Formula & Space group & Theory & Result & lab value \\
\hline
Cs$_{2}$RbAgF$_{6}$ & Fm$\bar{3}$m, #225 & r²SCANh & theoretical direct band gap 2.71 eV; crystallographic density D$_{x}$ 4.61 g/cc & - \\
TlCuSe & P4/nmm & HSE06 & theoretical direct band gap 1.42 eV & - \\
RbTlIn$_{2}$Te$_{4}$ & I422, #97 & HSEsol & theoretical direct band gap 2.14 eV; crystallographic density D$_{x}$ 6.39 g/cc; signed distance to the hull of all other phases (positive above) 2 meV per atom & - \\
Sb$_{2}$S$_{3}$ & C2, #5 & HSE06 & theoretical direct band gap 1.85 eV & Sb2S3 (Pnma): smallest direct gap = 1.72 eV (single crystal, optical absorption) \\
CuVF8 & C2/m & r²SCAN+U & theoretical direct band gap 2.02 eV & - \\
Cs$_{2}$KYCl$_{6}$ & Fm$\bar{3}$m, #225 & HSE06 & theoretical direct band gap 6.44 eV; crystallographic density D$_{x}$ 2.81 g/cc & - \\
Li$_{2}$CeP$_{2}$ & P$\bar{3}$m1, #164 & r2SCAN & theoretical direct band gap 0.95 eV & - \\
AgInP$_{2}$Se$_{6}$ & P$\bar{3}$1c, #163 & HSE06 & theoretical direct band gap 1.58 eV & - \\
Sr$_{2}$Sb$_{2}$O$_{2}$S$_{3}$ & C2/m, #12 & HSE06 & theoretical direct band gap 1.75 eV & Sr2Sb2O2S3 (P21/c): band gap = 2.44 eV (powder, diffuse reflectance) \\
AcCl$_{2}$F & P2$_{1}$/m, #11 & HSE06 & theoretical direct band gap 6.77 eV & - \\
In$_{2}$PaF$_{7}$ & C2/c, #15 & HSE06 & theoretical direct band gap 2.74 eV & - \\
KTlAlF$_{5}$ & Amm2, #38 & r2SCAN & theoretical direct band gap 4.91 eV & - \\
CsAgPdCl6 & F-43m & HSEsol & theoretical direct band gap 1.21 eV; crystallographic density D$_{x}$ 3.84 g/cc; signed distance to the hull of all other phases (positive above) 89 meV per atom & - \\
TlGeBr3 & Pnma & HSE06 & theoretical direct band gap 1.53 eV & - \\
Ba$_{2}$HgWO$_{6}$ & R$\bar{3}$, #148 & HSEsol & theoretical direct band gap 4.30 eV; crystallographic density D$_{x}$ 8.61 g/cc; signed distance to the hull of all other phases (positive above) 35 meV per atom & - \\
AgBaTeF & P4/nmm, #129 & PBE & theoretical direct band gap 1.52 eV & - \\